Simulation summary

At the GFN1-xTB (tight binding) level, zinc-blende BP (F-43m, no. 216) (-2.4% biaxial strain parallel to (110)) shows a theoretical direct gap E<sub>g</sub>,dir of 2.823 eV. In experiments on BP (F-43m), the smallest direct gap is 4.25 eV (film, photo- and electroreflectance).
At the DFT-r2SCAN level, Al3AsSb2 (P3m1) shows a harmonic average of the effective mass of holes over crystal directions of 0.206 m_e.
At the DFT-PBEsol level, LaBN2 (P-1) (-1.5% biaxial strain in the (010) plane) shows an a of 6.453 Å, a unit-cell edge length b of 6.856 Å, a unit cell dimension c of 7.639 Å, a density of 6.051 g/cm³, an average distance from each atom to its closest neighbor of 1.702 Å and a d<sub>min</sub>(La–first shell) of 2.366 Å. Measurements on LaBN2 (P-1) find a = 6.613, b = 6.87, c = 7.798 Å (diffraction, on the paper's own axes).
At the DFT-PBE level, Ga<sub>2</sub>Te<sub>5</sub> (I4/m, no. 87) shows an a of 8.205 Å, a unit cell dimension c of 6.971 Å, a density of 5.502 g/cm³ and an average distance from each atom to its closest neighbor of 2.734 Å. When it is measured, a = 7.913, c = 6.848 Å (X-ray diffraction) and the density is 5.85 g/cm³ (tetragonal).
At the mBJ level, YInAlN3 (I4mm) (remark: doubtful) shows a harmonic average of the effective mass of holes over crystal directions of 0.436 m_e.
According to PET-OMAD-S (machine-learned potential), Ga<sub>3</sub>PAs<sub>2</sub> (Imm2, no. 44) has a formation energy per atom of -0.34 eV/atom.
At the r²SCAN+D4 level, Hg11Ga4P4Cl16 (C2/m) (+1% uniaxial strain along [001]) shows a harmonic average of the effective mass of holes over crystal directions of 7.916 m_e.
According to PBE0@PBE, a 2D form of ZrS<sub>2</sub> has an E<sub>vac</sub> − E<sub>CBM</sub> of 4.50 eV.
According to DFT (LDA), V<sub>2</sub>W<sub>2</sub>Se<sub>7</sub>Te (P3m1, no. 156) (constrained to the Ta<sub>2</sub>W<sub>2</sub>Se<sub>7</sub>Te lattice) (remark: doubtful: the smearing may have much effect on the result) has a total magnetic moment per atom of 0.11 μB/atom.
According to PBE+D3(BJ), CsH2PO4 (P21) (-2.4% biaxial strain in the (001) plane) has a total energy per atom referenced to zero strain of 3.505 meV atom⁻¹ and a ⟨σ<sub>∥</sub>⟩ (tension positive) of -1.637 GPa.
According to SCAN, YNbO4 (P-4m2) has a volume of 11.6 Å³/atom. In experiments on YNbO4 (C2/c), the volume is 12.36 Å³/atom (diffraction).
According to DFT-PBE, GaAl2Sb3 (Cmcm) has a formation energy per atom of 0.10 eV/atom.
At the DFT-PBEsol level, YAl4N5 (R-3m) shows a volume of 9.5 Å³/atom.
At the DFT-PBEsol level, TaVO<sub>5</sub> (P2/m, no. 10) (constrained to the TaNbO<sub>5</sub> lattice) (remark: doubtful: the gap is so narrow that the bands may be crossed or inverted) shows a theoretical direct gap E<sub>g</sub>,dir of 0.351 eV.
According to DFT-PBE, InAu<sub>7</sub>O<sub>4</sub> (C2/m, no. 12) (+3% biaxial strain in (100), no Poisson relaxation) (remark: doubtful) has a harmonic average of the effective mass of holes over crystal directions of 0.421 m_e.
According to GFN1-xTB (tight binding), Si<sub>7</sub>C<sub>6</sub>Ge (R3m, no. 160) (P = 1.5 GPa) has an average DOS within approximately ±0.4 eV of the Fermi level of 0.171 states/eV per atom.
According to DFT-PBEsol, GaN (P = 10 GPa) has a theoretical band-gap energy of 2.22 eV. In experiments on GaN (P63mc) at ambient pressure, the band gap is 3.39 eV (300 K).
According to DFT (LDA), Lu<sub>2</sub>GaScO<sub>6</sub> (P-6m2, no. 187) (+4.5% shear, axes [11-20] and [1-100]) has an electron band mass of 0.84 m_e.
At the vdW-DF-C09 level, NiAg<sub>2</sub>Cu<sub>4</sub> (I4mm, no. 107) shows a volume of 12.7 Å³/atom.
At the DFT-PBEsol level, AuSn<sub>2</sub> (Fm-3m, no. 225) shows a density of 9.702 g/cm³, an average distance from each atom to its closest neighbor of 2.890 Å, an a of 6.675 Å and an avg. NN distance at the Sn site (4 neighbors) of 2.890 Å. Experimentally, AuSn2 (ε, orthorhombic, Pbca) has a density of 10.07 g/cm³.
At the PET-OMat-S (machine-learned potential) level, HfTiW<sub>2</sub>Si<sub>4</sub> (Pm, no. 6) (remark: without LO-TO splitting) shows a maximum zone-center phonon frequency (no LO-TO splitting) of 444 cm⁻¹.
At the DFT-PBEsol level, Fe<sub>2</sub>NF<sub>2</sub>Cl (Pmmm, no. 47) (constrained to the Ti<sub>2</sub>NF<sub>2</sub>Cl lattice) shows a total magnetic moment per atom of 1.06 μB/atom.
At the DFT-PBE level, Ag3In3Sn2 (Pmm2) (at 1 GPa) shows a volume of 23.5 Å³/atom.
According to PW91, CdSnSe2 (P4mm) has an average DOS within approximately ±0.2 eV of the Fermi level of 0.187 states/eV per atom and an average band velocity magnitude at E<sub>F</sub> of 4.660 10⁵ m/s.